{"compound": "fluorite titanium dioxide", "measured": "TiO2 (P42/mnm): volume 10.38 Å³/atom (diffraction)", "method": "PBEsol", "mean atomic volume [Å³ per atom]": 9.1}
{"compound": "iron disilicide (FeSi2)", "space_group": "P42/mnm", "system": "keeping the FeGe2 lattice", "measured": "unstrained FeSi2 (β, Cmce): smallest direct gap 0.85 eV", "method": "PBEsol", "theoretical smallest direct gap [eV]": 0.843}
{"compound": "Al2Ga2P3Sb", "space_group": "Cm", "method": "PBEsol", "directionally averaged hole effective mass (harmonic mean) [m0]": 0.227, "isotropic shear modulus μ (Hill approximation) [GPa]": 42.58, "Young's modulus E in the Hill approximation [GPa]": 107.3, "highest Gamma-point phonon wavenumber of the calculated cell [cm⁻¹]": 442.2, "Poisson's ratio νH in the Hill approximation": 0.260, "Vickers hardness predicted by an empirical model [GPa]": 6.429}
{"compound": "Ti3HfC2N2", "space_group": "Pmmm", "method": "HSE06", "remark": "doubtful: it includes the strain energy of another functional's geometry", "formation energy from the elements [eV/atom]": -1.43}
{"compound": "Al5N2PSbAs", "space_group": "Cm", "method": "PBEsol", "theoretical E_gap [eV]": 0.00}
{"compound": "CdNaP", "space_group": "P-6m2", "method": "HSE06", "theoretical smallest direct gap [eV]": 0.807}
{"compound": "Sn5Si7", "space_group": "Cm", "system": "at 1.5 GPa", "method": "r²SCAN", "frequency of the lowest Γ-point optical mode (negative values denote imaginary frequencies) [cm⁻¹]": -25.51}
{"compound": "CuMoTi2", "space_group": "P4/mmm", "system": "keeping the Ti2MoAl lattice", "method": "PBEsol", "basal-plane ρλ [10⁻¹⁶ Ω m²]": 8.984, "ρλ figure of merit for c-axis transport [10⁻¹⁶ Ω m²]": 9.460}
{"compound": "Sn3SbO4F3", "space_group": "R3", "method": "SevenNet-0 (machine-learned potential)", "mean atomic volume [Å³ per atom]": 19.3}
{"compound": "CaZn2WO6", "space_group": "R3", "method": "HSE06", "theoretical smallest direct gap [eV]": 4.571}
{"compound": "SnSi4O9", "space_group": "C2", "method": "HSE06", "theoretical E_gap [eV]": 4.54}
{"compound": "Co2CaSiGe", "space_group": "Fmm2", "method": "HISS", "theoretical E_gap [eV]": 0.00}
{"compound": "In3Al2As3Sb2", "space_group": "R3m", "system": "-1.5% biaxial strain in the (10-10) plane", "method": "r²SCAN", "remark": "without LO-TO splitting", "ω_max(Γ) [cm⁻¹]": 369}
{"compound": "SnCuAu2", "space_group": "R3m", "method": "PBEsol", "orientationally averaged ρλ figure of merit [10⁻¹⁶ Ω m²]": 10.22, "basal-plane ρλ [10⁻¹⁶ Ω m²]": 9.867, "ρλ figure of merit for c-axis transport [10⁻¹⁶ Ω m²]": 11.01, "Poisson's ratio νH in the Hill approximation": 0.447, "polycrystalline P-wave velocity [km s⁻¹]": 3.118, "shear sound speed (polycrystalline) [km s⁻¹]": 0.967}
{"compound": "MgSnPAs", "space_group": "R3m", "method": "PBEsol", "isotropic shear modulus μ (Hill approximation) [GPa]": 20.22, "Young's modulus E in the Hill approximation [GPa]": 53.49, "elastic stiffness c11 [GPa]": 91.06, "elastic stiffness c12 [GPa]": 43.59, "elastic stiffness c13 [GPa]": 26.96, "elastic stiffness c33 [GPa]": 79.27}
{"compound": "La2PSb", "space_group": "P4/mmm", "method": "LDA", "electronic density of states near the Fermi level (within about 0.2 eV) [states/eV per atom]": 0.124}